PBE0 predicts that a neutral K vacancy in CsKO [C2/m] (36-atom cell) has a calculated largest energy gap near the Fermi level of 1.302 eV, a calculated HOMO-LUMO gap of 1.008 eV, a total magnetization of the cell of 1 μB and a max. atomic spin moment m_s of 0.403 μB.
HSE03 predicts that Ga7PAs2Sb4 [Imm2] has a calculated largest energy gap near the Fermi level of 0.650 eV and a calculated HOMO-LUMO gap of 0.650 eV.
HSE06 predicts that Si-site Ga in BaSiO3 [P212121] (sublattice concentration 1/8) has a calculated largest energy gap near the Fermi level of 4.244 eV, a calculated HOMO-LUMO gap of 1.702 eV, a total magnetization of the cell of 1 μB and a max. atomic spin moment m_s of 0.778 μB.
DD-RSH-CAM predicts that Ga2Se5 (gallium selenide) [I4/m] has a calculated largest energy gap near the Fermi level of 2.462 eV and a calculated HOMO-LUMO gap of 2.462 eV.
MS-PBEl gives Rb2LiVO4 (rubidium lithium vanadium oxide) [Cmc21] a calculated largest energy gap near the Fermi level of 4.367 eV and a calculated HOMO-LUMO gap of 4.367 eV. When it is measured, the optical gap is 3.8 eV (at an unstated temperature, by diffuse reflectance, on a polycrystalline sample).
rMS-RPBEl gives Ga-site Pb (site 4 of 4) in Ga4SeS3 [P-6m2] (sublattice concentration 1/24) a calculated largest energy gap near the Fermi level of 0.623 eV and a calculated HOMO-LUMO gap of 0.000 eV.
HSE06 gives Ba substituting for K in Rb3KAg2Sb2 [Pm] (1 in 4) a calculated largest energy gap near the Fermi level of 1.601 eV and a calculated HOMO-LUMO gap of 0.000 eV.
r2SCAN predicts that Li substituting for Mg (site 1 of 2) in Mg2Cd3ZnTe6 [Cm] (25% Li) (remark: doubtful: the k-mesh, or the interpolation on it, may be too coarse) has a calculated largest energy gap near the Fermi level of 1.766 eV.
r²SCANh predicts that Se substituting for Te in Cu2CdSiS2Te2 [C2] (1 in 8) has a calculated largest energy gap near the Fermi level of 1.558 eV and a calculated HOMO-LUMO gap of 1.558 eV.
HSE06 predicts that Te substituting for Ta in ferroelectric LiTaO3 [R3c] (25% Te) (remark: doubtful: the cell isn't fully relaxed) has a calculated largest energy gap near the Fermi level of 2.628 eV, a calculated HOMO-LUMO gap of 0.659 eV, a total magnetization of the cell of 1 μB and a max. atomic spin moment m_s of 0.173 μB. In the lab, undoped LiTaO3 (R3c) shows a band gap of 4.7 eV.
vdW-DF gives neutral H in an interstitial position in Cd2SeTe [P3m1] (calculated in a cell of 36 atoms) a calculated largest energy gap near the Fermi level of 0.404 eV and a calculated HOMO-LUMO gap of 0.000 eV.
r2SCAN gives Fe-site Pt in FeSb4 (iron antimonide) [C2] (sublattice concentration 1/6) a calculated largest energy gap near the Fermi level of 0.291 eV and a calculated HOMO-LUMO gap of 0.000 eV.
DD-r²SCANH gives O-site S (next to 3 Ga) in ScInGa2O6 (scandium indium gallium oxide) [Cm] (sublattice concentration 1/18) a calculated largest energy gap near the Fermi level of 4.400 eV and a calculated HOMO-LUMO gap of 4.400 eV.
HSE06 gives a neutral Sn vacancy in CaSn2O5 (calcium tin oxide) [Cmcm] (calculated in a cell of 48 atoms) a calculated largest energy gap near the Fermi level of 2.791 eV, a calculated HOMO-LUMO gap of 2.791 eV, a total magnetization of the cell of 2 μB and a max. atomic spin moment m_s of 0.626 μB.
HSE06 predicts that Ga-site Cd in BaSbGaS4 [P21/m] (sublattice concentration 1/4) has a calculated largest energy gap near the Fermi level of 2.610 eV and a calculated HOMO-LUMO gap of 0.000 eV.
GW (G₀W₀@r²SCAN) gives Hf-site vanadium in La2Hf3O9 (lanthanum hafnium oxide) [I23] (sublattice concentration 1/6) a calculated largest energy gap near the Fermi level of 2.265 eV and a calculated HOMO-LUMO gap of 1.999 eV.